cubic K3As (tripotassium arsenide) [Fm-3m, cubic], ε_biax = -1% in the (110) plane; PBEsol; volume 31.9 Å³/atom; vs measured: unstrained K3As (P63/mmc): volume = 36.99 Å³/atom (diffraction)
tetragonal ordered Hf0.5Zr0.5N [P4/mmm, tetragonal], -1% [100] uniaxial strain; r2SCAN; volume 11.7 Å³/atom
monoclinic RuSTe [Cm, monoclinic]; PBE; volume 21.2 Å³/atom
cubic FePbRu2 [Fm-3m, cubic]; PET-OMat-S (machine-learned potential); volume 15.9 Å³/atom
tetragonal Mg4Sb2Se [P4/mmm, tetragonal]; LDA; volume 25.6 Å³/atom
trigonal BiLaO6Ti2 [P3m1, trigonal], under 2.5 GPa pressure; CHGNet 0.3.0 (machine-learned potential); volume 13.2 Å³/atom
monoclinic AuSb2Si2 [C2/c, monoclinic]; PET-OMat-S (machine-learned potential) (remark: doubtful: it relaxed to a cell whose proportions differ from the given one's by over 8%); volume 24.5 Å³/atom
Ni3SeO6 [R3], +1% biaxial strain in the (10-10) plane; PBEsol (remark: not the ground state); volume 9.7 Å³/atom
tetragonal Ga2InN3 [I4/mmm, tetragonal]; LDA; volume 10.5 Å³/atom
tetragonal ordered Si0.5Ge0.5O2 [I-4m2, tetragonal]; MACE-MPA-0 (machine-learned potential); volume 9.8 Å³/atom
trigonal AuCu7In4 [P-3m1, trigonal]; r2SCAN; volume 15.4 Å³/atom
Al2TeSe [P3m1]; r2SCAN+D3(BJ); volume 27.9 Å³/atom